Calculated properties

anti-CdI2-type Ti₂O [P3̄m1, #164], +1.5% shear strain between [11-20] and [1-100] / HSE06 / calculated band gap: 0.00 eV
AlVO₄ (aluminum vanadium oxide) [F4̄3m, #216], at 1.5 GPa / HSE06 / calculated band gap: 5.09 eV
Zr₃Mg₂ intermetallic [R3̄m, #166], on the lattice of Ti3Mg2 / HSE06 / calculated band gap: 0.00 eV
GeS [Cmc2₁, #36] / PBE0 / calculated band gap: 2.02 eV [experiment: GeS (Pnma): band gap = 1.8 eV (300 K)]
La₃P₂Se [C2/m, #12] / optB88-vdW / calculated band gap: 0.00 eV
Cd₂HgSeTe₂ [Imm2, #44] / r²SCAN / calculated band gap: 0.44 eV
CaLa₂Hg₃ intermetallic [P4/mmm, #123] / HSE06 / calculated band gap: 0.00 eV
Cd4LaY [F-43m], on the lattice of Mg4LaY / HSE06 / calculated band gap: 0.00 eV
Hg₅S₂Se₂Te [Imm2, #44] / HSE06 / calculated band gap: 0.00 eV
Cu₂ZnCl₄ (copper zinc chloride) [P4̄2m, #111], on the lattice of Cu2ZnBr4 / PBEsol / calculated band gap: 1.10 eV
Y₂SnS₄ (yttrium tin sulfide) [C2/m, #12] / PBEsol / calculated band gap: 0.78 eV
Zr₂AgAuZn₂ intermetallic [P6̄m2, #187], at 2.5 GPa / HISS / calculated band gap: 0.00 eV
HfOS [P4/nmm, #129] / MS0 / calculated band gap: 1.52 eV
CaZn₂In intermetallic [Fm3̄m, #225] / r²SCAN-L / calculated band gap: 0.00 eV
PbTe (lead telluride) [P6₃/mmc, #194], -1.2% biaxial strain in the (11-20) plane / LC-ωPBE+SOC / calculated band gap: 3.04 eV [experiment: unstrained PbTe (Fm-3m): band gap = 0.32 eV (298 K)]
Sr₄S₂BrCl₃ [Cm, #8] / HSE06 / calculated band gap: 4.85 eV
Au4S4I3Br [P1] / optB86b-vdW / calculated band gap: 0.37 eV
LaScPt₂Zn intermetallic [I4̄m2, #119], +3% biaxial strain in the (001) plane / HSE06 / calculated band gap: 0.00 eV
Zr₂NbRh intermetallic [P4/mmm, #123] / LDA+SOC / calculated band gap: 0.00 eV
YSc₃In₂N₆ (yttrium scandium indium nitride) [P3m1, #156], +4.5% biaxial strain in the (10-10) plane, other dimensions held / HISS / calculated band gap: 1.95 eV
Rb₂Pt intermetallic [Fm3̄m, #225] / TASK / calculated band gap: 2.58 eV
Ba₂In₂O₅ (barium indium oxide) [I4̄2m, #121] / HSE06 / calculated band gap: 3.03 eV [experiment: Ba2In2O5 (Ima2): optical gap = 2.94 eV (at an unstated temperature, by diffuse reflectance spectroscopy, on a polycrystal)]
BaCaAg₄S₄ (barium calcium silver sulfide) [C2/m, #12] / SOGGA / calculated band gap: 0.57 eV
Y₂BiSbO₈ [Cmmm, #65] / HSE06 / calculated band gap: 1.86 eV
LaCuO₂ (lanthanum copper oxide) [P6₃/mmc, #194], +1% biaxial strain in the (0001) plane / AM05 / calculated band gap: 2.45 eV
HfVGe₂ (hafnium vanadium germanide) [Imm2, #44] / HSE06 (remark: doubtful: it relaxed to a cell whose proportions differ from the given one's by over 8%) / calculated band gap: 0.00 eV
ordered Sn₀.₁₂₅Si₀.₈₇₅ [Amm2, #38] / PBEsol (remark: doubtful: the gap is so narrow that the bands may be crossed or inverted) / calculated band gap: 0.09 eV
RbScSe₂ (rubidium scandium selenide) [P3̄m1, #164] / HSE06 / calculated band gap: 2.42 eV
BeCdSn₂Sb₄ (beryllium cadmium tin antimonide) [I4̄, #82] / HSE06 / calculated band gap: 0.53 eV
Pb2HfTiO6 [R3] / B3LYP / calculated band gap: 3.82 eV
WRhNi₄ intermetallic [F4̄3m, #216] / HISS / calculated band gap: 0.00 eV
GaAl2BP4 [R3m] / HSE06 / calculated band gap: 1.85 eV